DFT results

Compound & Symmetry & System & Method & Remark & Result & observed \\
\hline
wurtzite CdTe & P63mc & - & PET-OMAD-S (machine-learned potential) & - & incompressibility 40 GPa & CdTe (phase not stated): bulk modulus = 44.5 GPa (4 K, adiabatic) \\
α-elemental boron & - & - & r²SCAN & - & calculated E$_{gap}$ 1.49 eV & B (phase not stated): band gap = 1.55 eV (298 K) \\
hexagonal niobium diboride & - & - & r²SCAN & - & atomic volume 9.2 A^3/atom & - \\
TaWN & P3m1 & - & RPBE & - & E$_{form}$ -0.21 eV atom⁻¹ & - \\
rock-salt strontium monoxide & Fm$\bar{3}$m & -0.5% isotropic strain within the (111) plane & PBEsol & - & calculated smallest direct gap 3.219 eV & unstrained SrO (NaCl type, Fm-3m): smallest direct gap = 5.79 eV (single crystal, 2 K, direct gap at X point) \\
GaInN$_2$ & P3m1 & - & PBE & - & calculated smallest direct gap 0.385 eV & In0.5Ga0.5N (alloy, wurtzite, P63mc): band gap = 1.75 eV (film, 295 K, optical absorption) \\
L12 Cu$_3$Pd & Pm$\bar{3}$m & - & LAK & doubtful: it includes the strain energy of another functional's geometry & mixing energy relative to Pd and Cu in the Fm$\bar{3}$m structure -108.5 meV/atom & - \\
CaF2-type cobalt disilicide & - & +0.75% uniaxial deformation along [001] & WC & - & density of states within about 0.2 eV of the Fermi energy 0.337 states/eV per atom; Fermi-surface average of v$_F$ 7.564 10⁵ m/s & - \\
AgLi$_2$Sn & F$\bar{4}$3m & - & PBEsol & - & mass per unit volume 5.866 g/cm^3; average nearest-neighbor distance 2.806 angstrom; lattice parameter a 6.481 angstrom; mean Ag-site bond distance (CN = 8) 2.806 angstrom & a = 6.552 Å (Li2EX series) \\
AlB2-type molybdenum diboride & - & - & PBEsol & - & lattice parameter a 3.017 angstrom; unit-cell parameter c 3.282 angstrom; mass per unit volume 7.546 g/cm^3; average nearest-neighbor distance 1.959 angstrom; d$_{min}$(Mo–first shell) 2.393 angstrom; maximum first-shell Mo–neighbour separation r$_{max}$ 2.393 angstrom & a = 3.05 Å (AlB2 (C32) type, boron-deficient, near 70 at.% B, X-ray diffraction), density = 7.78 g/cm³ (hexagonal, theoretical density) \\
rock-salt tin(II) selenide & Fm$\bar{3}$m & - & rSCAN & - & atomic volume 27.1 A^3/atom & volume = 27.27 Å³/atom (diffraction) \\
BeCdSSe & P3m1 & - & PET-OMat-S (machine-learned potential) & without LO-TO splitting & highest optical phonon frequency at Γ 560 cm^-1 & - \\
face-centered cubic metallic silver & - & under 3 GPa pressure & r²SCAN & - & atomic volume 16.8 A^3/atom & Ag (Fm-3m) at ambient pressure: volume = 17.06 Å³/atom (diffraction) \\
defect chalcopyrite cadmium gallium telluride & I$\bar{4}$ & - & PET-OMAD-S (machine-learned potential) & - & VRH shear modulus G 17.70 GPa; Young's modulus (Voigt–Reuss–Hill average) 44.13 GPa; second-order elastic constant C$_{11}$ 42.00 GPa; second-order elastic constant C$_{12}$ 17.95 GPa; second-order elastic constant C$_{13}$ 23.78 GPa; second-order elastic constant C$_{33}$ 48.34 GPa & - \\
N$_2$TiZr & P$\bar{6}$m2 & - & r²SCAN & - & room-temperature resistivity 20.5 μΩ·cm & - \\
oldhamite (calcium monosulfide) & - & under 1 GPa pressure & PBE & - & atomic volume 22.9 A^3/atom & CaS (Fm-3m) at ambient pressure: volume = 23.03 Å³/atom (diffraction) \\